DFT results

Sb₂SeTe₂, sheet, -1.5% in-plane biaxial strain | PBE+D3 | strain-induced change in total energy: 3.712 meV/atom | avg. in-plane σ2D (tension > 0): -1.323 N/m
PdPtCo2O4 (space group C2/m) | revPBE (remark: doubtful: it includes the strain energy of another functional's geometry) | ΔHf: -0.7 eV/atom
Fe (space group I4/mmm), +0.8% uniaxial strain along [100] | DFT (LDA) | net magnetic moment μ: 0.0 Bohr magnetons per atom; vs lab value: Fe (bct, I4/mmm): saturation moment per atom = 2.2 μB (40 K, 0.8 nm film on MgO(001), Au capped, polarised neutron reflection)
NbCoPb (space group F4̄3m, no. 216), +4.5% (110) biaxial strain | DFT-PBE | computed band gap Eg: 0.6 eV
Ti₂HfCN₂ (space group I4/mmm, no. 139) | r²SCAN+D3(BJ) | near-Fermi-level density of states (DOS, window half-width ≈ 0.2 eV): 0.359 states/eV per atom
half-Heusler ZrCoBi, +3% (110) biaxial strain | DFT (r2SCAN) | ρ: 9.729 g/cc | mean nearest-neighbour (NN) spacing: 2.664 Å | distance from bismuth to the closest atom in its first coordination shell: 2.687 Å | distance from Bi to its farthest first-shell neighbor: 2.737 Å | strain perpendicular to the (110) plane: -2.322 %
CoNiAu₂Sn₄ (space group C2/m, no. 12), -3% (001) biaxial strain | DFT (r2SCAN) | mean atomic volume: 19 Å3/atom
B6Sb (space group R-3m) | DFT-PBEsol | ΔHf: 0.0 eV/atom
TiTaW₂ (space group P3̄m1, no. 164) | LAK | near-Fermi-level density of states (DOS, window half-width ≈ 0.4 eV): 0.970 states/eV per atom
CrRuO₃ (space group R3c, no. 161) | PET-OMat-S (machine-learned potential) (remark: not the ground state) | mean atomic volume: 11 Å3/atom
rubidium niobate (RbNbO₃) (space group Amm2, no. 38), in the KNbO₃ lattice | PBE0 | computed band gap Eg: 4.0 eV
Sc₂BiAlO₆ (space group P6̄m2, no. 187) | SevenNet-l3i5 (machine-learned potential) | elastic constant C11: 168.8 GPa | elastic constant C12: 193.6 GPa | elastic constant C13: 87.39 GPa | elastic constant C33: 193.8 GPa | elastic constant C44: 50.78 GPa
CoNi2Si6 (space group P-3m1), +4.5% shear strain between [1-100] and [0001] | SevenNet-l3i5 (machine-learned potential) | strain-induced change in total energy: 2.127 meV/atom | shearing stress (τ): 1.188 GPa
RuCoNi₂Al₄ (space group R3̄m, no. 166) | SevenNet-0 (machine-learned potential) | lowest q = 0 optical phonon frequency ν_opt (minus sign if imaginary): 109.7 cm-1
tetragonal strontium zirconate, -2.4% (001) biaxial strain | rigid-ion Morse (force field) | strain-induced change in total energy: 18.31 meV/atom | mean biaxial stress (tension positive): -9.090 GPa
Ti₄AlN₃ MAX phase, +2% (0001) biaxial strain | DFT-PBEsol (remark: without LO-TO splitting) | ω_max(Γ): 603 cm-1; vs lab value: unstrained Ti4AlN3 (P63/mmc): highest zone-centre phonon = 596 cm⁻¹ (highest Raman-active mode, E1g, Raman spectroscopy)
KVSO6 (space group P212121), +3.6% shear strain between [100] and [010] | PET-OMAD-S (machine-learned potential) | strain-induced change in total energy: 0.732 meV/atom | shearing stress (τ): 0.452 GPa
ordered W₀.₂Mo₀.₈ (space group Fmmm, no. 69) | DFT-PBE | mean atomic volume: 16 Å3/atom
InH₂F (space group P4/mmm, no. 123), uniaxially strained by +1.5% along [001], zero transverse strain | PET-OMat-S (machine-learned potential) | strain-induced change in total energy: 2.287 meV/atom | σ_uniaxial (tensile > 0): 3.054 GPa
ordered Hf₀.₇₅Zr₀.₂₅O₂ (space group P4̄2m, no. 111), +0.8% (001) biaxial strain | DFT-PBE | strain-induced change in total energy: 2.332 meV/atom | mean biaxial stress (tension positive): 4.332 GPa
Ir₃Co (space group Cmmm, no. 65) | DFT-PBE | net magnetic moment μ: 0.0 Bohr magnetons per atom
defect chalcopyrite zinc indium selenide | DFT-PBEsol | mean atomic volume: 26 Å3/atom; vs lab value: volume = 26.60 Å³/atom (diffraction)
bismuth telluride (Bi₂Te₃), sheet, -1% in-plane biaxial strain | SCAN | computed band gap Eg: 1.1 eV
bismuth oxyselenide (Bi₂O₂Se) (space group I4/mmm, no. 139), [001] axis strained uniaxially by -4.5% | DFT-PBEsol | mean atomic volume: 18 Å3/atom; vs lab value: unstrained Bi2O2Se (I4/mmm): volume = 18.49 Å³/atom (diffraction)
In₃ScAl₂N₆ (space group P31m, no. 157) | DFT-PBE (remark: doubtful) | static relative permittivity: 12
kalsilite (KAlSiO₄) (space group P6₃, no. 173), -2% (0001) biaxial strain | HSE06@PBE | computed band gap Eg: 6.5 eV
1T-tin diselenide (space group P3̄m1, no. 164) | PBE+D3(BJ) | bulk modulus B0: 34 GPa
cubic strontium titanate, at p = 8 GPa | DFT-PBEsol | lowest q = 0 optical phonon frequency ν_opt (minus sign if imaginary): 92.60 cm-1 | average electronic part of the relative permittivity: 6.240 | long-wavelength refractive index n∞ averaged over polarisation directions: 2.498 | optical birefringence (extraordinary minus ordinary): 0.000; vs lab value: SrTiO3 (Pm-3m) at ambient pressure: electronic permittivity = 6.1 (from refractive index squared); SrTiO3 (cubic, Pm-3m) at ambient pressure: refractive index = 2.409 (at 589 nm, synthetic); SrTiO3 (phase not stated) at ambient pressure: size of the birefringence = 0.001 (single crystal, 99% 18O-substituted, ferroelectric, approximate low-temperature maximum, zero field, rotating analyzer)
MgZn₂Te₃ (space group Cm, no. 8), [100] axis strained uniaxially by +3% | PET-MAD-S 1.6 (machine-learned potential) | mean atomic volume: 31 Å3/atom
Sn2Ge2SSe3 (space group Pm) | GW (G0W0@PBE) | computed direct band gap: 1.189 eV
WMoS4 (space group P-6m2), +2% uniaxial strain along [11-20] | PBE+D3(BJ) | lowest q = 0 optical phonon frequency ν_opt (minus sign if imaginary): 32.18 cm-1
NaLiSn₄O₆ (space group P3̄m1, no. 164), in the NaLiTi₄O₆ lattice | DFT-PBE | mean nearest-neighbour (NN) spacing: 2.051 Å | average of the 6 shortest interatomic distances from the Sn site: 2.248 Å